Simulation summary

[PET-OMAD-S (machine-learned potential)] Cu3PS4 (space group P-43m, No. 215): V/N = 16.8 Å^3/atom [experiment: Cu3PS4 (Pmn21): volume = 17.52 Å³/atom (diffraction)]
[HSE03] Pd2In3 (space group P-3m1), -1.6% biaxial strain in the (0001) plane: minimum optical phonon frequency ω_min at the Γ point (imaginary modes negative) = 91.42 1/cm
[LDA] CdNiSe4Sn (space group I-4, No. 82), keeping the CdZnSnSe4 lattice: calculated band-gap energy = 0.00 eV
[HISS] Al5BiP3Sb (space group R3m, No. 160): calculated band-gap energy = 0.44 eV
[PBEsol] Cl6CsInPb (space group P312, No. 149), under uniaxial strain of -1.6% in the [11-20] direction (remark: without LO-TO splitting): ω_max(Γ) = 256 1/cm
[r2SCAN] AuCu4Li5 (space group Cmmm, No. 65): calculated density = 6.054 g/cm^3, mean nearest-neighbour distance = 2.573 Å, lattice parameter a = 3.722 Å, length of lattice vector b = 19.25 Å, unit-cell edge length c = 3.719 Å, average distance from the Au site to its 12 nearest neighbors = 2.754 Å
[evGW0@r2SCAN] zinc blende CdSe: calculated band-gap energy = 1.42 eV [experiment: band gap = 1.7 eV (zincblende, 300 K)]
[PBEsol] AlN3Sc2 (space group I4/mmm, No. 139), at a pressure of 1.5 GPa (remark: without LO-TO splitting): ω_max(Γ) = 714 1/cm
[MACE-MPA-0 (machine-learned potential)] In2MgSe6Zn2 (space group P1, No. 1), (100)-plane biaxial strain: +1%: minimum optical phonon frequency ω_min at the Γ point (imaginary modes negative) = 43.06 1/cm
[r2SCAN] Al3In2Sb5 (space group I-4m2, No. 119): electron band mass = 0.07 m_0
[PBEsol] Ag2BaLaSb2 (space group P-3m1, No. 164): room-temperature resistivity = 96.5 μΩ·cm
[SOGGA11] B3N2P (space group Imm2, No. 44), (100) biaxial strain, ε_∥ = +3.6%, ε_⊥ = 0 (remark: without LO-TO splitting): ω_max(Γ) = 896 1/cm
[SevenNet-0 (machine-learned potential)] Nb2Pb (space group I4/mmm): single-crystal elastic constant C44 = 48.62 GPa, Voigt-Reuss-Hill Poisson ratio ν_VRH = 0.371, polycrystalline longitudinal elastic wave velocity v_l = 4.053 km/s, transverse wave speed c_T in a polycrystalline solid = 1.837 km/s, Debye temperature from elastic constants = 225.9 K
[PBEsol] Pt5Au (space group P4/mmm), -2.4% biaxial strain in the (001) plane (remark: without LO-TO splitting): ω_max(Γ) = 186 1/cm
[HSE06] Ag4BNi2Ti2 (space group I4/mmm, No. 139): near-Fermi-level density of states (DOS, window half-width ≈ 0.2 eV) = 0.396 states/eV per atom, DOS spin polarization near E_F = 31.05 %, largest local spin magnetic moment μ_spin = 1.588 μB
[PBEsol] MgCdHgS3 (space group Cm): minimum optical phonon frequency ω_min at the Γ point (imaginary modes negative) = 36.88 1/cm